{"formula": "3R-niobium(IV) sulfide", "xc": "PBE+D3(BJ)", "volume [Å^3/atom]": 18.5}
{"formula": "CaCu5-type Cu₅La", "case": "Y replacing La (Y_La), substituted fraction x = 1/6", "xc": "PBE", "DOS within ~0.4 eV of EF [states/eV per atom]": 0.591}
{"formula": "orthorhombic platinum monosilicide(001) surface", "case": "film thickness 8.9 Å", "experiment": "PtSi (Pnma): work function = 5.4 eV (300 K)", "xc": "PBEsol", "WF [eV]": 4.85}
{"formula": "Ga₃InN₄", "sg": "P3m1", "experiment": "Ga3InN4 (alloy, P63mc): band gap = 2.55 eV (film, 105 nm, 295 K, optical transmission)", "xc": "revPBE", "calculated maximum bandgap in the neighbourhood of the Fermi energy [eV]": 0.713, "calculated ε(lowest unoccupied) − ε(highest occupied) [eV]": 0.713}
{"formula": "orthorhombic plumbous fluoride(010) surface", "case": "film thickness 3.9 Å", "experiment": "bulk PbF2 (CaF2 type, Fm-3m): band gap = 5.0 eV (approximate)", "xc": "r2SCAN", "calculated smallest direct gap [eV]": 5.164}
{"formula": "Cd₃S₂Se", "sg": "P3̄m1", "xc": "PBEsol", "DOS within ~0.2 eV of EF [states/eV per atom]": 0.168}
{"formula": "Br₂Cl₃Cs₅", "sg": "Cmmm", "case": "neutral Br vacancy (V_Br), 30 atoms per supercell", "xc": "PBEsol", "remark": "doubtful", "net magnetic moment of the simulation cell (spin only) [μB]": 1.001}
{"formula": "ClCsITl", "sg": "P4mm", "xc": "PBE", "calculated Eg [eV]": 2.76}
{"formula": "anti-bixbyite trimagnesium diphosphide", "case": "neutral P vacancy (V_P) (site 2 of 2), 40 atoms per supercell", "xc": "r2SCAN", "net magnetic moment of the simulation cell (spin only) [μB]": 0.919, "largest atomic spin magnetic moment [μB]": 0.030}
{"formula": "zinc-blende aluminum monophosphide(110) surface", "sg": "F4̄3m", "case": "film thickness 15.5 Å", "xc": "r2SCAN", "surface energy γ [J m-2]": 1.04}
{"formula": "PbSi4CGe4", "sg": "Imm2", "case": "Sb substituting for Ge (site 1 of 4), 5% Sb", "xc": "PBEsol", "DOS within ~0.4 eV of EF [states/eV per atom]": 0.195}
{"formula": "layered lithium niobite(112̄0) surface", "case": "film thickness 5.7 Å", "xc": "MACE-MPA-0+D3(BJ) (machine-learned potential)", "surface energy γ [J m-2]": 1.98}
{"formula": "Hg₂SeTe₄Zn₃(010) surface", "sg": "Imm2", "case": "film thickness 6.5 Å", "xc": "LDA", "valence band maximum below the vacuum level [eV]": 5.02}
{"formula": "SSeZn₂(010) surface", "sg": "Pmc2₁", "case": "film thickness 20.2 Å", "xc": "PBEsol", "CBM depth below vacuum [eV]": 4.02}
{"formula": "tin monocarbide (SnC)", "sg": "P6₃mc", "case": "vanadium replacing Sn (site 2 of 2), +0.8% equibiaxial strain parallel to (0001), V doping level 25%", "xc": "rVV10", "net magnetic moment of the simulation cell (spin only) [μB]": 1, "largest atomic spin magnetic moment [μB]": 0.789}
{"formula": "L10 CoPt(110) surface", "sg": "P4/mmm", "case": "film thickness 9.4 Å", "xc": "revPBE", "total magnetic moment per atom [μ_B/atom]": 1.17}
{"formula": "Mo₂Se₃Te", "sg": "P3m1", "case": "Sb replacing Se (Sb_Se) (site 3 of 3), 1-in-12 doping, with -1.5% equibiaxial strain parallel to (0001)", "experiment": "Mo2Se3Te (alloy, P63/mmc): optical gap = 1.42 eV (1 layer, photoluminescence peak)", "xc": "PBE+D3(BJ)", "calculated maximum bandgap in the neighbourhood of the Fermi energy [eV]": 0.222, "calculated ε(lowest unoccupied) − ε(highest occupied) [eV]": 0.000}
{"formula": "MoW(100) surface", "sg": "Cmmm", "case": "film thickness 7.9 Å", "xc": "PBEsol", "surface energy γ [J m-2]": 4.03}
{"formula": "BaCClNS(010) surface", "sg": "P2₁/m", "case": "film thickness 4.6 Å", "xc": "PBE", "surface energy γ [J m-2]": 0.15}
{"formula": "LiNaO₆Ta₂", "sg": "R3", "xc": "SevenNet-0 (machine-learned potential)", "incompressibility [GPa]": 103}
{"formula": "AlGaO₃", "sg": "R3c", "experiment": "AlGaO3 (alloy, R-3c): band gap = 6.45 eV (film, XPS energy-loss onset)", "xc": "GW (G0W0@PBE)", "calculated Eg [eV]": 5.74}
{"formula": "GeSi₇Ti₄", "sg": "C2", "case": "Ga replacing Si (Ga_Si) (site 1 of 5), doped with 14.3% gallium", "xc": "PBE", "lattice parameter a [angstrom]": 4.870, "cell parameter along the b axis [angstrom]": 8.362, "cell parameter along the c axis [angstrom]": 8.673, "average distance from the impurity site to the 10 nearest atoms [angstrom]": 2.727, "atomic volume change ΔΩ/Ω0 [%]": 2.211}
{"formula": "RuRhO4", "sg": "P21/c", "case": "(001) surface, 7.7 Å film", "xc": "r2SCAN+rVV10", "remark": "doubtful: it includes the strain energy of another functional's geometry", "surface energy γ [J m-2]": 1.88}
{"formula": "AlGaP₂(112̄0) surface", "sg": "P3m1", "case": "film thickness 11.7 Å", "xc": "HSE06@PBE", "valence band maximum below the vacuum level [eV]": 6.01}